DFT results

Measurements on AlO(OH) (Cmc21) find a volume of 8.16 Å³/atom (diffraction). At the r²SCAN level, γ-aluminum oxyhydroxide (space group Cmc2₁) shows a mean atomic volume of 8.0 Å3/atom.